## rhombohedral MnS₂ (manganese disulfide) (R-3m, no. 166), +1.2% biaxial strain in the (0001) plane
HSE06 results
calculated band gap: 0.53 eV
experiment: unstrained MnS2 (Pa-3): band gap = 2.0 eV (approximate value quoted from Zhou et al.)

## orthorhombic Zr₂TiN₃ (Immm, no. 71)
HISS results
calculated band gap: 0.00 eV

## monoclinic Rb₄AuBr₂Cl (P2/m, no. 10)
RS-DDH results
calculated band gap: 5.35 eV

## monoclinic CaMg₃Se₄ (Cm, no. 8), -3.6% uniaxial strain along [010], other dimensions held
PBEsol results
calculated band gap: 2.50 eV

## hexagonal Ti₂Pb (P6₃/mmc, no. 194)
vdW-DF3-opt2 results
calculated band gap: 0.00 eV

## monoclinic NiPtPd₈Bi₂ (C2/m, no. 12), at 6 GPa
PBEsol results
calculated band gap: 0.00 eV

## ZrMo2CN2 (I4mm)
r2SCAN+SOC results
calculated band gap: 0.00 eV

## Ba3Br5Cl (Amm2)
HSE06 results
calculated band gap: 4.91 eV

## orthorhombic TiVSi₂ (Immm, no. 71)
rev-vdW-DF2 results
calculated band gap: 0.00 eV

## cubic Sr₂Sn (Fm-3m, no. 225), at 4 GPa
r2SCANh results
calculated band gap: 0.93 eV

## rhombohedral SrNiAuCd (R3m, no. 160), on the lattice of SrNiAuZn
HSE06 results
calculated band gap: 0.00 eV

## orthorhombic Ti₂HfSn (Cmcm, no. 63)
HSE06 results
calculated band gap: 0.00 eV